With mBJ, we obtain for Sc2PbZrO6 (#123) a CBM effective mass of 0.46 m0.
With RPBE+D3, we obtain for InGa2AlO6 (#146) (remark: doubtful) a reciprocal of the direction-averaged inverse hole effective mass of 1.658 m0.
When Ni (Fm-3m) is measured, the ordered moment is 0.6 μB (for Ni, reduced to saturation at 0 K). Calculations on face-centered cubic Ni with SCAN yield a N(E) within ~0.2 eV of E_F of 1.174 states/eV per atom, an average band velocity magnitude at E_F of 3.648 10⁵ m/s, a spin polarisation near the Fermi level of -76.30 % and a largest atomic spin magnetic moment of 0.769 Bohr magnetons.
Measurements on Cs2TlFeF6 (Fm-3m) find a = 9.222 Å (cubic elpasolite). Calculations on Cs2TlFeF6 (Fm-3m) with LDA yield a length of lattice vector a of 8.971 angstrom, a D_calc of 5.888 g/cm³, a mean nearest-neighbour distance of 2.240 angstrom, a minimum first-shell coordination distance d_min of Fe of 1.923 angstrom and a d_max from Fe to its first coordination shell of 1.923 angstrom.
Calculations on NbMoS4 (P-6m2) with PBE+D3(BJ) yield an atomic volume of 18 Å^3/atom.
Calculations on a sheet of HfTiSe4 (+2% uniaxial strain along a shortest lattice vector) with PBE yield an in-plane strain perpendicular to the loading direction of -0.389 %.
Experiment gives ZnS (phase not stated) an electron mass of 0.28 m_e (at Γ). Calculations on ZnS (#156) with PBEsol yield a CBM effective mass of 0.18 m0.
With PBE, we obtain for AuBe (R-3m) a formation energy of 0.1 eV atom⁻¹.
Calculations on Cd2ZnSe3 (#156) with LDA yield a bulk elastic modulus of 60 GPa.
Calculations on TiSiC2 (P63mc) with PBE yield an atomic volume of 12 Å^3/atom.
With PET-OMat-S (machine-learned potential), we obtain for TaCoCuAl (P4mm) a formation energy of -0.3 eV atom⁻¹.
Experimentally, unstrained SiC (3C, F-43m) has a band gap of 2.2 eV (bulk). Calculations on beta-SiC (uniaxial strain ∥ [110]: -3%) with HSE06@PBE yield a computed band gap of 2.0 eV.
With PBE, we obtain for HfZrTi2Se8 (#38) a formation energy of -0.9 eV atom⁻¹.
With PET-OMat-S (machine-learned potential), we obtain for HfZr2NbO8 (#25) a bulk elastic modulus of 167 GPa.
Calculations on InB2P3 (#42) with rev-vdW-DF2 (remark: doubtful) yield a N(E) within ~0.2 eV of E_F of 0.083 states/eV per atom.
Experimentally, unstrained KFe2As2 (ThCr2Si2-type tetragonal (122-type), I4/mmm) has a = 3.841, c = 13.837 Å (powder). Calculations on KFe2As2 (I4/mmm) (-3% uniaxial strain along [110]) with PBE yield a length of lattice vector a of 3.677 angstrom, a lattice parameter c of 14.53 angstrom, a D_calc of 5.086 g/cm³, a mean nearest-neighbour distance of 2.548 angstrom, a minimum first-shell coordination distance d_min of K of 3.354 angstrom and a d_max from K to its first coordination shell of 4.070 angstrom.
With PBE0@PBE, we obtain for Cd3SeTe2 (#119) (-1.6% (001) biaxial strain) (remark: doubtful: the k-mesh, or the interpolation on it, may be too coarse) a computed smallest direct gap of 1.971 eV.
Calculations on CoAg2 (#164) with SevenNet-0 (machine-learned potential) (remark: not the ground state) yield a minimum optical phonon frequency ω_min at the Γ point (imaginary modes negative) of 50.74 cm-1.
Calculations on ZrSiN2O (#9) with r2SCAN yield an atomic volume of 15 Å^3/atom.
With PET-OMAD-S (machine-learned potential), we obtain for ordered GeSe0.375Te0.625 (#8) (+1.5% (001) biaxial strain) an E_strained − E_unstrained of 2.004 meV/atom and a mean in-plane stress σ_∥ (positive = tensile) of 0.858 GPa.
With PBEsol, we obtain for CrFeHgZn (#99) (under an applied pressure of 8 GPa) (remark: not the ground state) a length of lattice vector a of 3.057 angstrom, a lattice parameter c of 5.922 angstrom, a D_calc of 11.22 g/cm³, a mean nearest-neighbour distance of 2.565 angstrom, a minimum first-shell coordination distance d_min of Fe of 2.495 angstrom and a d_max from Fe to its first coordination shell of 2.710 angstrom.
Calculations on tetragonal HfO2 with MACE-MPA-0 (machine-learned potential) yield a relative energy E_rel (reference: Pca21 structure) of 22.08 meV/atom.
With PBEsol, we obtain for MgHgSeTe (P3m1) a second-order elastic constant C44 of 10.16 GPa, a ν_H of 0.371, a polycrystalline longitudinal sound velocity of 3.187 km s⁻¹, a v_t (polycrystal) of 1.441 km s⁻¹ and a Debye characteristic temperature from elastic data of 154.1 K.
With MACE-MPA-0 (machine-learned potential), we obtain for HfSiGeO6 (#3) a minimum optical phonon frequency ω_min at the Γ point (imaginary modes negative) of -73.76 cm-1.
Calculations on Ga3B3N4P2 (P3m1) (at 3 GPa) with rev-vdW-DF2 yield an atomic volume of 11 Å^3/atom.
Calculations on Ag2InSn (#123) (+3% (001) biaxial strain, out-of-plane dimension fixed) with PBEsol (remark: doubtful) yield an E_strained − E_unstrained of 17.91 meV/atom.
With LDA, we obtain for MnAlPb (#129) a N(E) within ~0.2 eV of E_F of 0.684 states/eV per atom, a spin polarisation near the Fermi level of -23.23 % and a largest atomic spin magnetic moment of 2.022 Bohr magnetons.
With PBE, we obtain for CaMnN2 (P63/mmc) (+1% biaxial strain in the (11-20) plane) (remark: doubtful) a N(E) within ~0.2 eV of E_F of 0.110 states/eV per atom and a spin polarisation near the Fermi level of 29.24 %.
With PBEsol, we obtain for Ga4PAs2Sb (#156) a G_H of 37.70 GPa, an E_Hill of 94.90 GPa, a second-order elastic constant C11 of 118.9 GPa, a second-order elastic constant C12 of 46.21 GPa, a second-order elastic constant C13 of 28.86 GPa and a second-order elastic constant C33 of 144.5 GPa.
Calculations on AuBiTeSe (#160) with PBE yield an atomic volume of 27 Å^3/atom.
In experiments on unstrained InAs (F-43m), the volume is 27.79 Å³/atom (diffraction). With PBE, we obtain for wurtzite InAs (+3% (0001) biaxial strain) an atomic volume of 31 Å^3/atom.
Calculations on cubic Laves phase ZrMo2 (-0.8% (001) biaxial strain) with vdW-DF-cx yield a N(E) within ~0.2 eV of E_F of 0.546 states/eV per atom, an E_strained − E_unstrained of 1.850 meV/atom and a mean in-plane stress σ_∥ (positive = tensile) of -2.006 GPa.